Simulation summary

MoTaS$_{2}$Te$_{2}$ (space group P-6m2, No. 187)
functional: PBE+D3(BJ)
remark: doubtful
density of states N(E) averaged over approximately E$_{F}$ ± 0.4 eV: 0.486 states/eV per atom

monoclinic zirconia (space group P2$_{1}$/c, No. 14), Nb$_{Zr}$ center, 25% Nb-doped
functional: PBE
lattice constant a: 5.154 Å
length of lattice vector b: 5.208 Å
c: 5.365 Å
average distance from the dopant site to its 7 nearest neighbors: 2.136 Å
atomic volume change ΔΩ/Ω$_{0}$: -1.777 %

HfTiS4 (space group Pc), Cl substituting for S (site 4 of 4), 1 in 16
functional: LAK
remark: doubtful: it includes the strain energy of another functional's geometry
energy of substitution: -0.72 eV

VZrP(001) surface (space group Pnma, No. 62), t$_{film}$ = 7.8 Å
functional: PBEsol
mean nearest-neighbour distance: 2.476 Å
separation of the film's two opposite outermost atomic planes: 6.379 Å
separation of the closest pair of atoms: 2.392 Å

orthorhombic perovskite cadmium metastannate(001) surface, t$_{film}$ = 5.6 Å
functional: PET-MAD-S 1.6 (machine-learned potential)
surface formation energy: 1.30 J m⁻²

Ti$_{2}$CN(010) surface (space group C2/m, No. 12), t$_{film}$ = 7.5 Å
functional: PET-OMat-S (machine-learned potential)
surface formation energy: 3.04 J m⁻²

lithium aluminide (space group R-3m, No. 166), Hg$_{Al}$ center, +2% biaxial strain in the (111) plane, 1/16 doping
functional: PBE
density of states N(E) averaged over approximately E$_{F}$ ± 0.4 eV: 0.152 states/eV per atom

Al$_{12}$Mo(001) surface (space group Im-3, No. 204), t$_{film}$ = 11.4 Å
functional: PBE
mean nearest-neighbour distance: 2.704 Å
separation of the film's two opposite outermost atomic planes: 10.07 Å
separation of the closest pair of atoms: 2.634 Å

TiNbCo4 (space group F-43m), W substituting for Nb, 1 in 4
functional: PBE
lattice constant a: 6.667 Å
average distance from the dopant site to its 16 nearest neighbors: 2.773 Å
atomic volume change ΔΩ/Ω$_{0}$: -0.678 %

rhombohedral tungsten disulfide, two-dimensional crystal, 3L
functional: PBE+D3(BJ)
remark: doubtful
E$_{vac}$ − E$_{CBM}$: 3.85 eV

NiFe$_{2}$, (10-10) thin film, roughly 10 Å in thickness, a {211} face of the cubic parent, outermost iron substituted with manganese
functional: PW91
density of states N(E) averaged over approximately E$_{F}$ ± 0.2 eV: 1.100 states/eV per atom
spin polarisation in the vicinity of the Fermi level: -61.38 %
maximum local spin moment: 3.616 Bohr magnetons

BiTeCl (space group P63mc), Sb substituting for Te, under +4.5% of biaxial strain in the (0001) plane (on the ordered crystal's own axes), 25% Sb
functional: LDA (VWN)
remark: doubtful
total spin magnetic moment of the cell: 0.224 Bohr magnetons
maximum local spin moment: 0.067 Bohr magnetons

selenium (space group P3$_{1}$21, No. 152), I$_{Se}$ center, -1% biaxial strain in the (0001) plane, 1/27 doping
functional: PBEsol
lattice constant a: 4.017 Å
c: 5.313 Å
average distance from the dopant site to its 2 nearest neighbors: 2.878 Å
atomic volume change ΔΩ/Ω$_{0}$: 2.736 %

zirconium silicon selenide(100) surface (space group P4/nmm, No. 129), t$_{film}$ = 9.0 Å
functional: r2SCAN
surface formation energy: 1.69 J m⁻²

Cu$_{3}$InO$_{2}$(0001) surface (space group R-3m, No. 166), t$_{film}$ = 13.0 Å
functional: RPBE
IP: 4.08 eV

vacancy-ordered double perovskite cesium platinum iodide, Fe$_{Pt}$ center, site fraction 1/4
functional: PBEsol
remark: doubtful: the moment doesn't fit the electron count, so bands are partly filled on this k-mesh
total spin magnetic moment of the cell: 4.749 Bohr magnetons
maximum local spin moment: 3.465 Bohr magnetons

ordered Al$_{0.75}$Ga$_{0.25}$N (space group P-43m, No. 215)
functional: HSE06@PBE
calculated bandgap: 4.68 eV
experiment: Al0.75Ga0.25N (alloy, wurtzite, P63mc): band gap = 5.25 eV (film, 300 K, deep-UV photoluminescence)

ZrHf$_{3}$SeS$_{7}$, two-dimensional crystal
functional: PBEsol
remark: doubtful: it includes the strain energy of another functional's geometry
ΔE$_{f}$: -1.55 eV per atom

Pt$_{3}$SnS$_{4}$Se$_{4}$ (space group P2/m, No. 10), neutral Pt$_{Se}$ center (next to 1 Pt and 2 Sn), 24-atom host supercell
functional: rVV10
average outward displacement of the defect's nearest neighbors: -0.123 Å
max. displacement of host atoms: 0.188 Å

Al$_{2}$InMgSi$_{2}$ (space group Pmn2$_{1}$, No. 31), Sb$_{Si}$ center (next to 4 Al, 2 In and 3 Mg), site fraction 1/8
functional: r2SCAN
density of states N(E) averaged over approximately E$_{F}$ ± 0.4 eV: 0.315 states/eV per atom

MoSi2-type PdTi$_{2}$ (space group I4/mmm, No. 139)
functional: PBE
ΔE$_{f}$: -0.44 eV per atom

InSi$_{9}$C$_{10}$ (space group Pm, No. 6), short dopant–dopant distance
functional: PBE
remark: doubtful
calculated largest gap near E$_{F}$: 1.036 eV

rutile MoO2 (space group P42/mnm), (001) surface, 5.4 Å film
functional: LDA
separation of the film's two opposite outermost atomic planes: 3.931 Å

ordered PtGe$_{0.5}$Si$_{0.5}$ (space group P2$_{1}$/m, No. 11)
functional: MACE-MPA-0 (machine-learned potential)
volume per atom: 15.9 Å^3/atom